First-principles data

Crystal  Space group  Case  Method  Result  measured
Co₂GeSi  P2₁, no. 4  antimony-on-silicon substitution (next to 7 Co, 5 Ge and 1 Si), dopant: Sb, 12.5%  r²SCAN  unit-cell parameter a 4.516 Å; lattice parameter b 4.521 Å; c lattice constant 9.074 Å; doped-site bond distance d_avg, averaged over the 13 nearest neighbours 2.681 Å; ΔV_atom/V_atom 2.905 %  -
Nb₂CP  P6₃/mmc, no. 194  -  r²SCAN  unit-cell parameter a 3.304 Å; c lattice constant 11.54 Å  a = 3.28, c = 11.5 Å (powder)
Nb₃TiC₂N₂  P6̄m2, no. 187  -  GGA-PBE  unit-cell parameter a 3.039 Å; c lattice constant 10.73 Å; theoretical density 7.327 g/cm^3; average nearest-neighbor distance 2.187 Å; separation of the closest pair of atoms 2.164 Å  -
MoSeTe  P6̄m2, no. 187  arsenic-on-selenium substitution, dopant: As, 25%  rev-vdW-DF2  unit-cell parameter a 3.422 Å; c lattice constant 13.25 Å; doped-site bond distance d_avg, averaged over the 3 nearest neighbours 2.566 Å; ΔV_atom/V_atom -1.767 %  -
MgSr₂B₂S₆  C2/m, no. 12  -  GGA-PBEsol  unit-cell parameter a 10.97 Å; lattice parameter b 6.310 Å; c lattice constant 7.376 Å  -
Pt5InP  P4/mmm  Ag substituting for In, 1 in 4  GGA-PBE  unit-cell parameter a 3.975 Å; c lattice constant 7.117 Å; doped-site bond distance d_avg, averaged over the 12 nearest neighbours 2.875 Å; ΔV_atom/V_atom -0.450 %  -
GaPdLi₂  F4̄3m, no. 216  -  GGA-PBEsol  unit-cell parameter a 6.007 Å; theoretical density 5.822 g/cm^3; average nearest-neighbor distance 2.601 Å; separation of the closest pair of atoms 2.601 Å  -
AuNi₂Ir  Pmmm, no. 47  -  GGA-PBE  unit-cell parameter a 2.734 Å; lattice parameter b 3.569 Å; c lattice constant 5.581 Å; theoretical density 15.45 g/cm^3; average nearest-neighbor distance 2.577 Å; separation of the closest pair of atoms 2.505 Å  -
nickel (Ni)  -  manganese on a lattice site, dopant: Mn, 3.7%  GGA-PBEsol  unit-cell parameter a 3.470 Å; doped-site bond distance d_avg, averaged over the 12 nearest neighbours 2.454 Å; ΔV_atom/V_atom 0.542 %  -
AlAg  P6̄m2, no. 187  -  GGA-PBE  unit-cell parameter a 2.965 Å; c lattice constant 4.441 Å  -
Ti4Al2CN  P-3m1  Ga substituting for Al, 12.5% Ga  GGA-PBEsol  unit-cell parameter a 3.007 Å; c lattice constant 13.51 Å; doped-site bond distance d_avg, averaged over the 12 nearest neighbours 2.914 Å; ΔV_atom/V_atom -0.243 %  -
diarsenic tritelluride (As₂Te₃)  C2/m, no. 12  -  PBE+D3(BJ)  unit-cell parameter a 14.11 Å; lattice parameter b 4.024 Å; c lattice constant 9.721 Å  a = 14.4 Å (300 K, on the paper's own axes)
Al₃GaAs₄  R3m, no. 160  silicon-on-aluminum substitution (site 1 of 3), dopant: Si, 8.33%  GGA-PBEsol  unit-cell parameter a 4.017 Å; c lattice constant 39.19 Å; doped-site bond distance d_avg, averaged over the 4 nearest neighbours 2.425 Å; ΔV_atom/V_atom -0.205 %  -
KRbCl₂  P4/mmm, no. 123  strontium-on-rubidium substitution, dopant: Sr, 12.5%  GGA-PBE  unit-cell parameter a 3.956 Å; c lattice constant 15.76 Å; doped-site bond distance d_avg, averaged over the 8 nearest neighbours 3.202 Å; ΔV_atom/V_atom 2.418 %  -
Mg  Fm-3m  -  GGA-PBEsol  unit-cell parameter a 4.489 Å  -
monoclinic zirconium(IV) oxide  P2₁/c, no. 14  hydrogen-on-oxygen substitution (3-fold site), 1 out of 16  GGA-PBEsol  unit-cell parameter a 5.132 Å; lattice parameter b 5.201 Å; c lattice constant 5.307 Å; doped-site bond distance d_avg, averaged over the 3 nearest neighbours 2.131 Å; ΔV_atom/V_atom -0.137 %  -
Cu2InAlO4  R-3m  Cd substituting for In, 1 in 4  GGA-PBE  unit-cell parameter a 3.108 Å; c lattice constant 35.08 Å; doped-site bond distance d_avg, averaged over the 6 nearest neighbours 2.239 Å; ΔV_atom/V_atom 0.070 %  -
Al₃VO₆  R3, no. 146  cadmium-on-vanadium substitution, 1 out of 4  GGA-PBE  unit-cell parameter a 4.924 Å; c lattice constant 13.36 Å; doped-site bond distance d_avg, averaged over the 6 nearest neighbours 2.258 Å; ΔV_atom/V_atom 1.669 %  -
Ga₂AsI  Cm, no. 8  -  r2SCAN+D3(BJ)  unit-cell parameter a 16.06 Å; lattice parameter b 3.985 Å; c lattice constant 11.58 Å; theoretical density 4.945 g/cm^3; average nearest-neighbor distance 2.525 Å; conventional-cell β 112.0 °  -
indium monoantimonide (InSb)  -  -  r²SCAN  unit-cell parameter a 6.558 Å  a = 6.478 Å (zincblende)
In4Ga2P3Sb3  Pmm2  -  GGA-PBEsol  unit-cell parameter a 4.253 Å; lattice parameter b 4.303 Å; c lattice constant 18.25 Å  -
IrTiO₄  Cmmm, no. 65  -  GGA-PBEsol  unit-cell parameter a 6.403 Å; lattice parameter b 6.442 Å; c lattice constant 3.058 Å; theoretical density 8.007 g/cm^3; average nearest-neighbor distance 1.968 Å; separation of the closest pair of atoms 1.965 Å  -
HfZr3O8  P-4m2  -  GGA-PBE  unit-cell parameter a 3.614 Å; c lattice constant 10.54 Å  -
WTi  Cmmm, no. 65  -  GGA-PBEsol  unit-cell parameter a 3.138 Å; lattice parameter b 4.508 Å; c lattice constant 4.423 Å; theoretical density 12.30 g/cm^3; average nearest-neighbor distance 2.712 Å; separation of the closest pair of atoms 2.712 Å  -